{"formula": "CeOHI", "sg": "No. 166", "xc": "r2SCAN+rVV10", "remark": "doubtful: it includes the strain energy of another functional's geometry", "enthalpy of formation [eV/atom]": -2.13}
{"formula": "Cs2NaAlBr6", "sg": "Fm-3m", "xc": "HSE06", "Poisson's ratio from the Hill-averaged bulk and shear moduli": 0.259, "longitudinal wave velocity of the polycrystalline aggregate [km/s]": 2.762, "polycrystalline transverse sound velocity [km/s]": 1.574, "Debye temperature from elastic constants [K]": 162.3}
{"formula": "GaAl4P4Bi", "sg": "No. 160", "xc": "PET-OMat-S (machine-learned potential)", "lowest zone-center optical phonon frequency (negative if imaginary) [cm-1]": 37.22}
{"formula": "InPtTiLi", "sg": "No. 216", "xc": "MS-B86bl", "mean atomic volume [Å^3/atom]": 15.9}
{"formula": "LaBa3", "sg": "No. 25", "xc": "LDA", "remark": "doubtful", "average Fermi velocity [10⁵ m/s]": 2.085}
{"formula": "PtRhHf", "sg": "No. 44", "case": "on the lattice of TaRhPt", "xc": "AM05", "mean density of states in a window of roughly ±0.2 eV centred on EF [states/eV per atom]": 0.832, "average Fermi velocity [10⁵ m/s]": 3.475}
{"formula": "GaZn2Y3", "sg": "No. 164", "xc": "LDA", "enthalpy of formation [eV/atom]": -0.47}
{"formula": "CuAu-ordered copper aluminum diselenide", "xc": "r2SCAN+D3(BJ)", "remark": "without LO-TO splitting", "highest-frequency Γ mode without LO–TO splitting [cm-1]": 379}
{"formula": "ordered Hg0.25Zn0.75Se0.5Te0.5", "sg": "No. 156", "case": "+3% uniaxial strain along [11-20], other dimensions held", "xc": "PBEsol", "remark": "without LO-TO splitting", "highest-frequency Γ mode without LO–TO splitting [cm-1]": 209}
{"formula": "zinc hexafluorostannate (ZnSnF6)", "sg": "No. 148", "case": "+1.5% biaxial strain in the (0001) plane", "xc": "r²SCAN", "E_strain [meV/atom]": 0.485, "average in-plane stress (σxx + σyy)/2 (tensile > 0) [GPa]": 0.375}
{"formula": "ordered Zn0.75Cd0.25S0.25Te0.75", "sg": "No. 8", "xc": "r²SCAN", "average electron effective mass [m_e]": 0.12}
{"formula": "MoGeO2", "sg": "No. 12", "case": "-1% biaxial strain in the (010) plane", "xc": "r²SCAN", "remark": "doubtful; without LO-TO splitting", "highest-frequency Γ mode without LO–TO splitting [cm-1]": 589}
{"formula": "CdCu2O4", "sg": "No. 141", "xc": "PBEsol", "calculated energy band gap [eV]": 0.47}
{"formula": "ordered LaAuZn2In0.5Ga0.5", "sg": "No. 21", "xc": "optB86b-vdW", "remark": "doubtful: it includes the strain energy of another functional's geometry", "enthalpy of formation [eV/atom]": -0.48}
{"formula": "Au3In2As5", "sg": "No. 160", "xc": "HISS", "mean atomic volume [Å^3/atom]": 25.4}
{"formula": "zircon-type scandium vanadate", "xc": "MN15-L", "calculated lowest direct bandgap [eV]": 3.635, "expt.": "optical gap = 3.49 eV (77 K, lowest band of the luminescence excitation spectrum)"}
{"formula": "Bi2CsF7", "sg": "No. 65", "case": "-0.75% uniaxial strain along [001]", "xc": "r²SCAN", "calculated energy band gap [eV]": 4.24}
{"formula": "Cu2MgCa3", "sg": "No. 123", "xc": "r²SCAN", "mean density of states in a window of roughly ±0.2 eV centred on EF [states/eV per atom]": 0.788}
{"formula": "Al4BNSb4", "sg": "No. 160", "xc": "PET-OMat-S (machine-learned potential)", "enthalpy of formation [eV/atom]": 0.12}
{"formula": "PdRb2Cl3Br", "sg": "No. 38", "xc": "PET-MAD-S 1.6+D3(BJ) (machine-learned potential)", "Debye temperature from elastic constants [K]": 171.3}
{"formula": "ScCsGeBr6", "sg": "No. 149", "case": "at 1 GPa", "xc": "SevenNet-0 (machine-learned potential)", "mean atomic volume [Å^3/atom]": 37.9}
{"formula": "ScZr2Al", "sg": "P4/mmm", "xc": "rVV10", "mean density of states in a window of roughly ±0.2 eV centred on EF [states/eV per atom]": 1.005}
{"formula": "Zn3Hg4Se2Te5", "sg": "No. 160", "case": "+2.4% biaxial strain in the (11-20) plane, other dimensions held", "xc": "r²SCAN", "E_strain [meV/atom]": 11.17, "average in-plane stress (σxx + σyy)/2 (tensile > 0) [GPa]": 2.297}
{"formula": "tricalcium silicate (Ca3SiO5)", "sg": "No. 215", "xc": "r²SCAN", "maximum phonon frequency at Γ (simulation cell) [cm-1]": 934.9}